Mg4CBr4 [I4/mmm] by PBE+D3 → calculated smallest direct gap 1.030 eV
tetragonal ordered CaTi<sub>0.5</sub>Zr<sub>0.5</sub>O<sub>3</sub> [P4/mmm, #123], same cell size and shape as Pb<sub>2</sub>TiZrO<sub>6</sub> by HSE06 hybrid DFT → calculated smallest direct gap 3.907 eV
cubic perovskite caesium cadmium bromide by HSE06@PBE → calculated smallest direct gap 2.199 eV; vs experiment: CsCdBr3 (P63/mmc): optical gap = 4.1 eV (experimental value quoted from earlier work)
orthorhombic gallium(II) chloride (GaCl<sub>2</sub>) [Pnna, #52], under biaxial strain of +3% in the (001) plane by HSE06@PBE → calculated smallest direct gap 4.783 eV
moschelite (mercury(I) iodide) by WC → calculated smallest direct gap 1.844 eV
tetragonal ordered Sn<sub>0.25</sub>Si<sub>0.75</sub> [P-4m2, #115] by DFT-LDA (remark: doubtful: the gap is so narrow that the bands may be crossed or inverted) → calculated smallest direct gap 0.400 eV
α-cristobalite gallium orthophosphate, uniaxial [010] strain of -1.6% by DFT (PBEsol) → calculated smallest direct gap 4.577 eV; vs experiment: unstrained GaPO4 (P3121): band gap = 7.1 eV
CdZnCl4 [I-4], -1.5% biaxial strain in the (100) plane by HSE06@PBE → calculated smallest direct gap 4.989 eV
GaAlN2 [P3m1], -0.8% biaxial strain in the (11-20) plane by PBE0@PBE → calculated smallest direct gap 4.629 eV
monoclinic GeSi<sub>2</sub> [C2/m, #12] by r2SCAN+rVV10 → calculated smallest direct gap 0.807 eV
tetragonal STO (SrTiO<sub>3</sub>) [P4mm, #99] by PBE0 → calculated smallest direct gap 4.444 eV; vs experiment: SrTiO3 (cubic perovskite): smallest direct gap = 3.75 eV (Γ-Γ)
tetragonal CaPbW<sub>2</sub>O<sub>8</sub> [I-4, #82], at p = 15 GPa by HSE06 hybrid DFT → calculated smallest direct gap 3.565 eV